DFT results

BEEF-vdW predicts that LaGa2Al2 (space group Fmmm) has a computed band gap E_g of 0.0 eV.
GW (G₀W₀@PBEsol) predicts that monoclinic Ag₃AlGa₂O₆ (space group C2/m, no. 12) (+2% uniaxial strain along [001]) has a computed band gap E_g of 2.0 eV.
SCAN gives MgHgZn2O4 (space group P3m1) (remark: doubtful: the gap is so narrow that the bands may be crossed or inverted) a computed band gap E_g of 0.0 eV.
HSE06 predicts that cubic KRbTe (space group F4̄3m, no. 216) has a computed band gap E_g of 2.8 eV.
r²SCAN+rVV10 predicts that trigonal SnSeTe (space group P3̄m1, no. 164) (on the lattice of PtSeTe) has a computed band gap E_g of 0.0 eV.
HSE06 gives tetragonal ZrMoIr₆ (space group P4/mmm, no. 123) a computed band gap E_g of 0.0 eV.
HSE06 gives monoclinic MgZn₄S₃Te₂ (space group Cm, no. 8) a computed band gap E_g of 2.2 eV.
SCAN0 gives monoclinic CsSiH₃ (space group P2₁/m, no. 11) a computed band gap E_g of 3.6 eV.
HSE06 predicts that monoclinic Mg₆S₂Te₃Se (space group Cm, no. 8) has a computed band gap E_g of 2.5 eV.
PBEsol+SOC gives trigonal MgZn₂S₃ (space group P3m1, no. 156) (on the lattice of MgZn2Se3) a computed band gap E_g of 1.6 eV.
r²SCAN+D3(BJ) predicts that tetragonal CuGaSnSe₄ (space group I4̄, no. 82) has a computed band gap E_g of 0.8 eV. Experiment gives CuGaSnSe4 (tetragonal) a band gap of 1.42 eV.
GW (G₀W₀@HSE06) gives monoclinic Rb₄HCl₂Br (space group P2/m, no. 10) (-1% uniaxial strain along [100]) a computed band gap E_g of 6.3 eV.
r²SCAN+SOC gives hexagonal Hf₄InGeN₂ (space group P6̄m2, no. 187) (on the lattice of Hf4InSnN2) a computed band gap E_g of 0.0 eV.
DD-r²SCANH gives MgCdZnSe3 (space group P1) a computed band gap E_g of 3.1 eV.
HSE06 gives rhombohedral MgTiSe₃ (space group R3̄, no. 148) (on the lattice of MgSiSe3) a computed band gap E_g of 1.1 eV.
HSE06 gives trigonal TaZr₂SiC₄ (space group P3m1, no. 156) (at 4.5 GPa) a computed band gap E_g of 0.0 eV.
HSE06 predicts that monoclinic Y₃AgO₆ (space group P2/m, no. 10) (on the lattice of La3AgO6) has a computed band gap E_g of 2.0 eV.
BLYP gives orthorhombic ordered Mg₀.₇₅Zn₀.₂₅O (space group Pmmm, no. 47) (at 12 GPa) a computed band gap E_g of 3.2 eV.
r2SCAN predicts that rhombohedral KBiTe₂ (space group R3m, no. 160) has a computed band gap E_g of 1.3 eV.
PBEsol+D3(BJ) predicts that Mg2STe (space group P3m1) (-3% uniaxial strain along [0001], other dimensions held) has a computed band gap E_g of 1.5 eV.
r2SCAN gives monoclinic ordered Hf₀.₅Ti₀.₅S₂ (space group C2/c, no. 15) (on the lattice of HfZrS4) a computed band gap E_g of 0.8 eV.
BLYP predicts that tetragonal BaSiN₂ (space group I4̄2d, no. 122) (+1.6% biaxial strain in the (110) plane) has a computed band gap E_g of 2.2 eV. Measurements on unstrained BaSiN2 (Cmce) find an optical gap of 4.1 eV (roughly, at an unstated temperature).
HSE06 gives HgCuSTe (space group R3m) a computed band gap E_g of 0.0 eV.
rMS-RPBEl gives tetragonal WZnAl₂ (space group I4̄m2, no. 119) (at 5 GPa) a computed band gap E_g of 0.0 eV.